DFT results

r²SCAN run on monoclinic CoAlSi (P2₁/m), at 6 GPa finished: calculated band-gap energy = 0.00 eV
HISS run on rhombohedral ordered SnS₀.₈Te₀.₂ (R-3m), on the lattice of Pb5S4Te finished: calculated band-gap energy = 0.22 eV
HSE06 run on tetragonal ordered Mg₀.₈Cd₀.₂O (I4/m) finished: calculated band-gap energy = 4.00 eV
DD-RSH-CAM run on tetragonal BaWSe₄ (I4₁/amd), +2% biaxial strain in the (001) plane, other dimensions held finished: calculated band-gap energy = 2.37 eV
r2SCAN+SOC run on orthorhombic Pb₃ZnSe₄ (Amm2) finished: calculated band-gap energy = 0.42 eV
r²SCAN run on rhombohedral ordered Cd₀.₇₅Mg₀.₂₅S₀.₅Se₀.₅ (R3m) finished: calculated band-gap energy = 1.43 eV
HSE06 run on rhombohedral ordered CdBeS₁.₅Se₀.₅ (R3m), -0.5% uniaxial strain along [1-100] finished: calculated band-gap energy = 2.62 eV
GLLB-SC run on cubic B₄As₃P (P-43m) finished: calculated band-gap energy = 1.72 eV
HSEsol run on delafossite AgInO2 (R-3m), +1.2% uniaxial strain along [1-100] finished: calculated band-gap energy = 1.63 eV [expt.: unstrained AgInO2 (3-layer polytype, R-3m): band gap 2.05 eV (powder, diffuse reflectance)]
PBE0-1/3 run on tetragonal Fr₂K₂OCl₂ (I4/mmm) finished: calculated band-gap energy = 3.59 eV
LDA run on CdGeN2 (R3m) finished: calculated band-gap energy = 0.00 eV
SCAN run on Ta2WMo (Fm-3m) finished: calculated band-gap energy = 0.00 eV